Simulation summary

* MgZn4Se4Te (space group Imm2): DFT-PBEsol (remark: doubtful) static dielectric constant 10.0
* LiTlHfF<sub>6</sub> (space group P312): PET-OMat-S (machine-learned potential) elastic constant C44 9.69 GPa, Poisson's ratio (Hill average) 0.330, longitudinal speed of sound in a polycrystal 2.683 km/s, transverse speed of sound in a polycrystal 1.351 km/s, elastic Debye temperature 172.8 K
* ScZn<sub>3</sub>GaSe<sub>6</sub> (space group R3m): HSE06+D3(BJ) formation energy -1.00 eV/atom
* SiGe4C (space group P3m1): GFN1-xTB (tight binding) volume 20.4 Å³/atom
* NbF4 (space group I4/mmm), +2% uniaxial strain along [100], other dimensions held: vdW-DF2 density of states within about 0.2 eV of the Fermi level 0.502 states/eV per atom, energy relative to the unstrained cell 3.362 meV/atom, uniaxial stress, positive in tension 4.602 GPa
* CsLaTe<sub>2</sub> (space group R3m), +1.2% uniaxial strain along [11-20]: DFT-HSE06 lattice constant c 26.98 Å, density 4.970 g/cm³, mean distance to the nearest neighbour 3.397 Å, shortest distance from Cs to its first shell of neighbours 3.833 Å, longest distance from Cs to its first shell of neighbours 3.921 Å, mean transverse strain -0.325 %
* MoWAl (space group I4mm): DFT-r2SCAN density of states within about 0.2 eV of the Fermi level 0.738 states/eV per atom, mean Fermi velocity 3.697 10⁵ m/s, Drude plasma energy (mean over directions) 4.972 eV, Drude plasma energy (in the basal plane) 4.463 eV, Drude plasma energy (along c) 5.858 eV, resistivity times mean free path, ρλ (mean over directions) 9.297 10⁻¹⁶ Ω m²
* ZrPtGa (space group P6<sub>3</sub>/mmc): DFT-HSE06 elastic constant C33 166.0 GPa, elastic constant C44 50.08 GPa, Poisson's ratio (Hill average) 0.323, longitudinal speed of sound in a polycrystal 4.603 km/s, transverse speed of sound in a polycrystal 2.354 km/s, elastic Debye temperature 304.7 K
* Al<sub>2</sub>Se<sub>2</sub>ClBr (space group Cm): HSE06+D3 calculated smallest direct gap 4.452 eV
* HfWIn<sub>4</sub> (space group F-43m): DFT-HSE06 density of states within about 0.2 eV of the Fermi level 0.716 states/eV per atom
* WSn3S6Te2 (space group P3m1), on the lattice of WMo3S6Te2: rVV10 lowest optical phonon at the zone centre (negative if imaginary) 16.13 cm⁻¹
* Al2Te2S (space group P1): r2SCAN+D3(BJ) calculated band gap 1.75 eV
* Hf<sub>2</sub>VSe<sub>4</sub>Te<sub>2</sub> (space group P3m1): r2SCAN+rVV10 formation energy -1.13 eV/atom
* WV<sub>3</sub>S<sub>6</sub>Te<sub>2</sub> (space group P3m1): DFT-PBEsol magnetic moment 0.20 μB/atom
* Y<sub>3</sub>Au<sub>3</sub>Ag<sub>3</sub>Al<sub>2</sub>Ga (space group Imm2): HISS calculated band gap 0.00 eV
* In2S2Te (space group Immm): revTPSS (remark: doubtful: it includes the strain energy of another functional's geometry) formation energy -0.37 eV/atom
* Ti<sub>3</sub>SnO<sub>8</sub> (space group P-43m): DFT-HSE06 density 5.608 g/cm³, mean distance to the nearest neighbour 1.989 Å, lattice constant a 4.871 Å, mean distance from the Ti site to its 8 nearest neighbours 2.097 Å
* LaAg<sub>4</sub>Ga<sub>2</sub> (space group I4/mmm): r2SCAN+D3(BJ)-ATM+SOC formation energy -0.20 eV/atom
* Al<sub>5</sub>N<sub>2</sub>P<sub>3</sub> (space group R3m), on the lattice of Al5N2As3: DFT-r2SCAN (remark: without LO-TO splitting) highest zone-center phonon 695 cm-1
* BaZrO<sub>3</sub> (space group Cmmm): DFT-HSE06 volume 15.2 Å³/atom [expt.: BaZrO3 (Pm-3m): volume 14.73 Å³/atom (diffraction)]
* Ba<sub>3</sub>GeO (space group Pm-3m): PBEsol+D3 volume 29.8 Å³/atom
* BaIrNiAu (space group R3m): MACE-MPA-0 (machine-learned potential) shear modulus (Hill average) 26.65 GPa, Young's modulus (Hill average) 70.88 GPa, elastic constant C11 154.4 GPa, elastic constant C12 59.18 GPa, elastic constant C13 28.33 GPa, elastic constant C33 105.3 GPa
* SnB<sub>2</sub>TiO<sub>6</sub> (space group R-3): DFT-PBEsol hole mass (harmonic mean over directions) 1.039 m_e, shear modulus (Hill average) 52.53 GPa, Young's modulus (Hill average) 137.4 GPa, elastic constant C11 275.1 GPa, elastic constant C12 85.07 GPa
* rhombohedral KZn₂BO₃Cl₂ (space group R32, no. 155): DFT-HSE06 calculated band gap 5.52 eV [expt.: optical gap 6.42 eV (UV absorption edge)]